- intermetallic NiAgAl(001) (space group P4mm), slab: large: RPBE ΔE_O (RPBE) 1.27 eV
- Sm2O3 (space group Ia-3): PBEsol (remark: 4f moments left out) magnetization M 0.0 μB per atom
- AlCaNaTeO6 (space group P312): HSE06 theoretical smallest valence-to-conduction band separation at the same k-point 5.53 eV
- Sc3ZnN (scandium zinc nitride) (space group Pm-3m): r2SCAN crystallographic density Dx 4.21 g cm⁻³, formation energy with respect to competing phases 11 meV/atom, cohesive energy Ec 4.77 eV/atom, electronic DOS g(EF) 0.23 per eV per atom
- Th5Si3 (thorium silicide) (space group P63/mcm): r2SCAN volume 27 Å³ per atom
- ZnMnO3 (space group R-3), (0001) surface, slab: large: the study of adsorption in HSE06+D4 (starting from r²SCAN's structures) H2O adsorption energy (HSE06+D4) -0.81 eV, NH3 adsorption energy (HSE06+D4) -0.93 eV, ΔEad(H2O) − ΔEad(NH3) from D4-corrected HSE06 0.12 eV
- intermetallic NiPb(001) (space group P4/nmm), no spin: r2SCAN work function φ 4.0 eV
- Y5Pd14 (space group P-1): r2SCAN volume 18 Å³ per atom
- Mn2CoAu (space group P4/nmm), (001) surface, slab: large: r2SCAN r2SCAN-calculated hydrogen adsorption energy ΔE_H 0.19 eV, r2SCAN-calculated oxygen adsorption energy ΔE_O 2.08 eV, difference in adsorption energies (H minus O) at the r²SCAN level -1.89 eV
- intermetallic Fe3Pd8 (space group C2/m): r2SCAN crystallographic density Dx 10.73 g cm⁻³, formation energy with respect to competing phases 7 meV/atom, cohesive energy Ec 4.41 eV/atom, electronic DOS g(EF) 0.49 per eV per atom
- Ti6C2N (space group P42/mnm): r2SCAN formation energy from the elements -1.0 eV/atom
- RbTaMoSe2S2 (space group Pmm2): HSE06 theoretical E_gap 1.8 eV
- Hf2Ni3 (space group Cmcm): r2SCAN (remark: the magnetic order is undecided) magnetization M 0.0 μB per atom
- Cs2RbYH5F (space group I4mm): an estimate of Ce³⁺'s light (r²SCAN+U ΔSCF and a learned potential's force constants) estimated ΔE_Stokes(Ce³⁺) 0.27 eV, estimated bandwidth of each component of the Ce³⁺ emission doublet at 300 K 322 meV
- 6H-perovskite Ir2CaBa3O9 (space group P63/mmc), neutral v_O, O-rich: r2SCAN ΔEf 3.0 eV
- SrAl2C2 (space group Pnma): r2SCAN formation energy from the elements -0.1 eV/atom